Simulation summary

Crystal	Symmetry	Theory	Volume [Å³ per atom]	expt.
orthorhombic LiNbO3	Amm2, No. 38	r2SCAN	12.0	LiNbO3 (R3c): volume 10.62 Å³/atom (293 K, diffraction)
monoclinic K2ReS4	P21/m, No. 11	r²SCAN+rVV10	26.9	-
triclinic Cr3VTe8	P-1, No. 2	r²SCAN+rVV10	26.6	-
Ti4Nb2C3P3	C2/c	r2SCAN	12.9	-
TaPd2Cu	I4/mmm	r2SCAN	14.5	-
tetragonal Zr2Cd	I4/mmm, No. 139	r2SCAN	22.2	-
Ba3Pd4P4	Pmmm	r2SCAN	21.7	-
orthorhombic Zr3V2Ga4	Pnma, No. 62	r2SCAN	17.5	volume 17.62 Å³/atom (diffraction)